When orthorhombic CaSnZn [Cmcm] is calculated with PET-OMat-S (machine-learned potential), the volume is 24.9 Å³ per atom. When CaSnZn (P63mc) is measured, the volume is 23.86 Å³/atom (diffraction).
When monoclinic I2La2Pb [C2/m] is calculated with MACE-MPA-0+D3(BJ) (machine-learned potential), the volume is 38.9 Å³ per atom.
When cubic AgAlCuMn [F-43m] is calculated with PET-OMat-S (machine-learned potential), the volume is 14.7 Å³ per atom.
When triclinic BaBiCl3I3Li [P1] is calculated with GGA-PBEsol, the volume is 34.0 Å³ per atom.
When BaV2F12 [P1] is calculated with r²SCAN+D3(BJ), the volume is 14.2 Å³ per atom.
When LaBiFe2O6 [R32] is calculated with r²SCAN, the volume is 12.1 Å³ per atom.
When trigonal CoCu2Ni [P3m1] is calculated with EAM (force field), the volume is 11.4 Å³ per atom.
We ran HSE on LaO2 [Amm2] and found that its volume is 15.5 Å³ per atom.
When monoclinic Al4As6GaIn [Cm] is calculated with PET-OMAD-S (machine-learned potential), the volume is 23.7 Å³ per atom.
When BaMg5Pt2 [Immm] is calculated with GGA-PBEsol, the volume is 23.0 Å³ per atom.
We ran HSEsol on trigonal Zr2C (dizirconium carbide) [P-3m1] and found that its volume is 17.0 Å³ per atom.
We ran GGA-PBEsol on tetragonal CoSn2 (cobalt distannide) [I4/mcm] and found that its volume is 17.7 Å³ per atom. Measurements on it find a volume of 18.42 Å³/atom (diffraction).
When orthorhombic CoNi5PdSb [I2_12_12_1] is calculated with r²SCAN, the volume is 12.3 Å³ per atom.
When HfPdGe [Pnma] is calculated with PET-OMat-S+D3(BJ) (machine-learned potential), the volume is 16.5 Å³ per atom.
We ran HSE on YCuOS [P4/nmm] and found that its volume is 15.3 Å³ per atom.
When monoclinic Al5NiRu4 [C2/m] is calculated with PET-OMat-S (machine-learned potential), the volume is 13.3 Å³ per atom.
When orthorhombic GaOSc2Y [Cmcm] is calculated with r²SCAN+rVV10, the volume is 17.9 Å³ per atom.
When tetragonal AgAuTa3 [I4mm] is calculated with vdW-DF3-opt1, the volume is 17.3 Å³ per atom.
We ran PET-OMat-S (machine-learned potential) on monoclinic Ge5NiRu4 [C2/m] and found that its volume is 13.9 Å³ per atom.
When CaRh2Al2 [P4/nmm] is calculated with GGA-PBEsol, the volume is 17.8 Å³ per atom.
When orthorhombic B2LaTi2 [Fmmm] is calculated with MACE-MPA-0 (machine-learned potential), the volume is 16.9 Å³ per atom.
We ran WC on tetragonal MgPd3Sc2 [P4/mmm] and found that its volume is 16.9 Å³ per atom.
When rhombohedral Al4CuNi2 [R3m] is calculated with GGA-PBEsol, the volume is 13.3 Å³ per atom.
When triclinic As4P2Sr3Tl6 [P-1] is calculated with r²SCAN, the volume is 29.5 Å³ per atom.